Q: What does MACE-MPA-0 (machine-learned potential) give for monoclinic InRuS4 (space group P21/c)?
A: The shear modulus (Hill average) is 41.62 GPa, the Young's modulus (Hill average) is 109.5 GPa, the Poisson's ratio (Hill average) is 0.315, the longitudinal speed of sound in a polycrystal is 5.472 km/s, the transverse speed of sound in a polycrystal is 2.843 km/s and the elastic Debye temperature is 358.2 K.

Task: estimate the SCAN0 result for Sr3Mg2Ag2Bi4 (space group P-3m1).
Answer: theoretical smallest direct gap 0.450 eV

Q: What does r2SCAN give for orthorhombic AlInCu2Se4 (space group Fmm2)?
A: The volume is 23.0 Å³ per atom.

Task: estimate the PET-OMAD-S+D3(BJ) (machine-learned potential) result for spinel titanium disulfide (under biaxial strain of +2% in the (110) plane).
Answer: volume 17.8 Å³ per atom
In the lab, unstrained TiS2 (C2/m) shows a volume of 39.12 Å³/atom (diffraction).

Task: estimate the HSE06 result for monoclinic MoZrTi2S8 (space group P2/m) (uniaxial [100] strain of -1.5%).
Answer: density of states within about 0.4 eV of the Fermi level 0.103 states/eV per atom, spin polarisation near the Fermi level 76.32 % and largest spin moment on one atom 1.478 μB

Task: estimate the PET-OMat-S (machine-learned potential) result for tetragonal Al2Ir2FeMnZr2 (space group P-4m2).
Answer: shear modulus (Hill average) 83.67 GPa, Young's modulus (Hill average) 215.9 GPa, elastic constant C11 283.4 GPa, elastic constant C12 117.0 GPa, elastic constant C13 114.5 GPa and elastic constant C33 284.6 GPa

Task: estimate the PBEsol result for triclinic Cu2SrBaO8 (space group P1).
Answer: energy of formation -1.24 eV per atom

Task: estimate the PBEsol result for tetragonal Sn2Ag3Sb (space group P4/mmm).
Answer: energy of formation 0.08 eV per atom

Task: estimate the r²SCAN+rVV10 result for orthorhombic Pd4ZrHf2Ge2Si2 (space group Immm).
Answer: energy of formation -0.87 eV per atom

Q: What does M11 give for monoclinic Mg3Cd5S7Te (space group Cm)?
A: The theoretical smallest direct gap is 6.952 eV and the median energy of the optical transitions is 11.83 eV.

Task: estimate the LAK result for orthorhombic Al4ScN5 (space group Immm).
Answer: energy of formation -1.43 eV per atom

Q: What does r2SCAN give for tetragonal Nb5Ba2O9 (space group P4/mmm) (under biaxial strain of +2.25% in the (100) plane)?
A: The lattice constant c is 12.52 Å, the density is 6.625 g/cm³, the mean distance to the nearest neighbour is 2.173 Å, the shortest distance from O to its first shell of neighbours is 1.993 Å, the longest distance from O to its first shell of neighbours is 2.242 Å and the strain normal to the (100) plane is -1.008 %.
When unstrained Nb5Ba2O9 (P4/mmm) is measured, a = 4.172, c = 12.24 Å (X-ray diffraction).